Simulation summary

PET-OMat-S+D3(BJ) (machine-learned potential) gives Sc2BiSbTe6 (space group Cm) an average volume per atom of 30.3 Å³/atom.
GGA-PBEsol predicts that Cs$_{2}$H$_{6}$MnNa (space group P$\bar{3}$m1) has an average volume per atom of 18.5 Å³/atom.
rVV10 predicts that C$_{6}$H$_{6}$IAs (space group P2$_{1}$/m) has an average volume per atom of 13.4 Å³/atom.
rVV10 gives As$_{5}$P$_{3}$ (space group P1) (P1 ordering, 42% unlike pairs) an average volume per atom of 23.2 Å³/atom.
GGA-PBEsol predicts that EuHg$_{4}$Sn$_{4}$Sr (space group P4mm) has an average volume per atom of 27.6 Å³/atom.
GGA-PBEsol gives RhCo2Ni (space group Pmm2) (+1.5% biaxial strain in the (001) plane) an average volume per atom of 11.6 Å³/atom.
GGA-PBEsol gives hcp Cu (space group P63/mmc) an average volume per atom of 11.4 Å³/atom. Experiment gives Cu (Fm-3m) a volume of 11.81 Å³/atom (diffraction).
MACE-MPA-0 (machine-learned potential) predicts that Mg$_{2}$O$_{8}$Ta$_{3}$ (space group C2/m) has an average volume per atom of 11.8 Å³/atom.
GGA-PBEsol gives Cs$_{2}$F$_{5}$KOSn (space group I4mm) an average volume per atom of 19.4 Å³/atom.
GGA-PBEsol predicts that CoN$_{2}$O$_{8}$Sr$_{2}$ (space group C2/m) (remark: doubtful) has an average volume per atom of 12.5 Å³/atom.
CAM-B3LYP predicts that O$_{3}$TeZn$_{4}$ (space group I$\bar{4}$2m) has an average volume per atom of 15.1 Å³/atom.
r²SCAN predicts that Cd$_{5}$OTe$_{4}$ (space group I$\bar{4}$m2) (uniaxial strain ∥ [001]: -2.4%) has an average volume per atom of 29.9 Å³/atom.